First-principles data

Compound  Space group  Case  Method  Remark  Result  measured
TaNbN2  Pmm2  neutral Ta vacancy, 32-atom cell  PBE  -  density of states within about 0.4 eV of the Fermi energy 0.238 states/eV per atom  -
AgTaS3  Cmcm  (110) surface, 13.0 Å film  WC  doubtful: it includes the strain energy of another functional's geometry  surface energy 1.00 J m⁻²  -
W$_2$Ag  Fmmm  (001) slab, 20.8 Å thick  PBEsol  -  surface energy 4.07 J m⁻²  -
CsCl  -  (110) thin film, thickness ≈ 14 Å, I substituted for the outermost Cl  PBEsol  -  mean nearest-neighbour (NN) spacing 3.530 Å; z$_{max}$ − z$_{min}$ of the atomic positions 12.42 Å; distance from a substituted site to the nearest host atom in the film 3.550 Å  -
CaZn$_3$F$_8$  Pm$\bar{3}$m  -  rSCAN  -  harmonic average of the effective mass of holes over crystal directions 2.139 m_0  -
LiCuIn$_2$Se$_4$  I$\bar{4}$  neutral Cu on the In site (site 2 of 2), 32 atoms/cell  r2SCAN+D3(BJ)-ATM  doubtful: the moment doesn't fit the electron count, so bands are partly filled on this k-mesh  net spin magnetisation per cell 0.580 μB; highest spin magnetic moment among all atomic sites 0.101 μB  -
rhombohedral Cr2S3  R-3  -  PBE  -  theoretical largest energy gap near the Fermi level 0.356 eV; theoretical energy gap between occupied and unoccupied states 0.356 eV  band gap 0.98 eV (powder, UV-Vis absorption)
corundum-type Ga$_2$O$_3$  -  (0001) slab, 11.2 Å thick  rev-vdW-DF2  -  theoretical minimum vertical band gap 2.825 eV  bulk Ga2O3 (α (corundum), R-3c): smallest direct gap 5.3 eV
CsTl$_3$Sn$_2$Cl$_{12}$  P$\bar{4}$m2  -  PBEsol  -  maximum zone-centre phonon frequency ω$_{max}$ of the modelled cell 308.3 cm-1; enthalpy of mixing ΔH$_{mix}$ from the Fm$\bar{3}$m end members Tl$_2$SnCl$_6$ and Cs$_2$SnCl$_6$ 3.303 meV atom⁻¹  -
Li$_2$Pd$_3$SN$_8$  R$\bar{3}$m  -  PBE  -  density of states within about 0.4 eV of the Fermi energy 0.589 states/eV per atom  -
Si$_4$CGe$_3$  Amm2  neutral Si vacancy (next to 1 C), 32-atom host supercell, chemical potentials taken from the elemental phases  PBEsol  doubtful  ΔE$_f$ 1.22 eV  -
BSb  F$\bar{4}$3m  neutral Sb vacancy, 32 atoms/cell  PBE  -  net spin magnetisation per cell 0.999 μB; highest spin magnetic moment among all atomic sites 0.108 μB  -
D019 WIr3  P63/mmc  (0001) surface, 11.0 Å film  r2SCAN  -  E$_{vac}$ − E$_F$ 5.44 eV  -
Cs$_2$NaCl$_3$  P$\bar{3}$m1  neutral Cl vacancy (3-fold site), 24 atoms/cell  LDA  doubtful: the moment doesn't fit the electron count, so bands are partly filled on this k-mesh  net spin magnetisation per cell 0.888 μB; highest spin magnetic moment among all atomic sites 0.015 μB  -
CdHgS$_2$  P3m1  (11$\bar{2}$0) slab, 8.3 Å thick  r2SCAN+rVV10  -  electron affinity (EA) 4.46 eV  -
YScN$_2$  Pmmn  neutral O at an interstitial site, 32-atom host supercell, chemical potentials taken from the elemental phases  MACE-MPA-0 (machine-learned potential)  -  ΔE$_f$ -0.08 eV  -
Al$_2$Cd  I4/mmm  -  PBEsol  -  density of states within about 0.4 eV of the Fermi energy 0.408 states/eV per atom  -
Ta$_5$NbCN$_2$  P1  -  MACE-MPA-0 (machine-learned potential)  -  bulk modulus 287 GPa  -
NbWTe4  Cm  sheet, 1 layer  PET-MAD-S 1.6 (machine-learned potential)  doubtful: it includes the strain energy of another functional's geometry  E$_f$ -0.29 eV per atom  -
PdSn$_4$  -  (110) thin film, around 8 Å in thickness  PBEsol  -  cell length a 6.410 Å; cell length b 6.560 Å; mean nearest-neighbour (NN) spacing 2.695 Å; z$_{max}$ − z$_{min}$ of the atomic positions 7.328 Å  -
NaYO$_2$  R$\bar{3}$m  (11$\bar{2}$0) slab, 6.8 Å thick  LDA  -  IP 4.58 eV  -
Cd₂SeSO₈  Pm  -  PBE  -  theoretical band-gap energy 2.24 eV  -
Mg$_3$Zn$_2$S$_5$  I4/mmm  neutral S vacancy (next to 4 Mg and 2 Zn), 50-atom host supercell, chemical potentials taken from the elemental phases  PET-MAD-S 1.6+D3(BJ) (machine-learned potential)  -  ΔE$_f$ 3.24 eV  -
CuPt-ordered Ga2PAs  R3m  (11-20) surface, 7.8 Å film  PBEsol  -  IP 5.15 eV  -